CuAl2SbO6 (space group P-1), no spin / r²SCAN+rVV10 / volume: 10.2 Å³/atom
YAs (space group F-43m) / HSE / calculated least direct gap: 2.28 eV / calculated band gap with spin-orbit coupling: 2.23 eV / density: 4.05 g/cm³ / energy above competing phases: 565 meV/atom; vs lab value: YAs (phase not stated): density 5.59 g/cm³ (cubic)
ZrNH (space group Pnma) / HSE / calculated least direct gap: 1.31 eV
monoclinic SnCoLa2O6 (space group P2_1/c, no. 14) / r²SCAN+U+rVV10 / volume: 13.0 Å³/atom
tetragonal Pd5CoTi2 (space group I4/mmm, no. 139) / r²SCAN / density: 9.95 g/cm³ / energy above competing phases: 59 meV/atom / cohesive energy: 4.85 eV/atom / states at Fermi level: 0.39 per eV per atom
Ti2VTeSe4 (space group P-1) / r²SCAN+rVV10 / energy of formation: -1.15 eV/atom
tetragonal Rh2CuO4 (space group I4_1/amd, no. 141) / r²SCAN+U / energy of formation: -0.93 eV/atom
trigonal AlGaCr2V2(11-20) slab (space group P3m1, no. 156) / r²SCAN / surface energy: 2.08 J/m2
orthorhombic SnCaGe6Se8 (space group Immm, no. 71) / r²SCAN / density: 5.42 g/cm³ / energy above competing phases: 113 meV/atom / cohesive energy: 3.47 eV/atom / states at Fermi level: 0.01 per eV per atom
rhombohedral V8O9 (space group R-3c, no. 167) / r²SCAN+U / energy of formation: -2.21 eV/atom
trigonal Fe3Cr5Ba (space group P-3m1, no. 164) / r²SCAN / net moment: 0.00 μB/atom
BaCr2ReO6 (space group P6322) / r²SCAN+U / shear modulus: 36 GPa / Young's modulus: 97 GPa
cubic Nb3GaN6 (space group Ia-3, no. 206) / r²SCAN / density: 6.30 g/cm³ / energy above competing phases: 132 meV/atom / cohesive energy: 5.94 eV/atom
hexagonal AlBe2LiP2Se (space group P6_3, no. 173) / HSE / calculated least direct gap: 2.93 eV
tetragonal TaTiO4 (space group I4_1/a, no. 88) / r²SCAN+U / energy of formation: -3.23 eV/atom
cubic Mg3GePo4(100) slab (space group Pm-3m, no. 221) / r²SCAN / surface energy: 0.23 J/m2
monoclinic Zr4C3 (space group C2/m, no. 12) / r²SCAN / energy of formation: -0.92 eV/atom
epsilon-gallium selenide / r²SCAN+rVV10 / energy of formation: -0.68 eV/atom; vs lab value: formation enthalpy -159 kJ/mol (298 K)
orthorhombic beryllium nitride (space group Pnma, no. 62) / r²SCAN / energy of formation: -0.87 eV/atom; vs lab value: Be3N2 (Ia-3): formation enthalpy -134.7 kcal/mol (298 K)
hexagonal Au4NiS3 (space group P6_3/mmc, no. 194) / r²SCAN+rVV10 / volume: 17.9 Å³/atom
tetragonal Al3Mn (space group I4/mmm, no. 139) / r²SCAN / largest atomic moment: 2.91 μB / magnetisation: 0.00 T / size of the spin polarisation at Fermi level: 0.00 % / lead of parallel spins over the best other order: -41 meV per magnetic atom
CoPd4Cu3 (space group Im-3m), double counting: fixed, bands: r2scan, kelvin: 600 / r²SCAN+DMFT at 600 K with a fixed double counting / magnetic ions' share of the states at the poorer edge of the gap by DMFT, taken as 0 if there is no gap or a wide band sets it: 0.00 %
rhombohedral Au2RbCs (space group R-3m, no. 166), compare: mixture / RPBE / volume in RPBE: 55.33 Å³ per atom / formation energy in RPBE: -0.420 eV per atom
orthorhombic Bi3Ag (space group Pnma, no. 62) / r²SCAN+rVV10 / volume: 28.4 Å³/atom
tetragonal GaFe2Ge (space group P4/mmm, no. 123) / r²SCAN / largest atomic moment: 2.65 μB / magnetisation: 0.00 T / size of the spin polarisation at Fermi level: 0.00 % / lead of parallel spins over the best other order: -34 meV per magnetic atom
full-Heusler AlAu2Sc(211) slab / r²SCAN / surface energy: 1.22 J/m2
orthorhombic IrNb5Ta6 (space group Immm, no. 71) / r²SCAN / energy of formation: -0.17 eV/atom
Ag15Ga10P13 (space group P3), no spin / r²SCAN+rVV10 / volume: 18.9 Å³/atom
rhombohedral Ni3Hg5O8 (space group R-3m, no. 166) / r²SCAN / shear modulus: 20 GPa / Young's modulus: 57 GPa
ZrSn2O6 (space group Pbcn) / r²SCAN / energy of formation: -2.46 eV/atom
Mn4Ni4SbAs3 (space group P-43m) / r²SCAN / shear modulus: 50 GPa / Young's modulus: 133 GPa
tetragonal Al4IrCo2 (space group P4/mmm, no. 123) / r²SCAN / bulk modulus: 157 GPa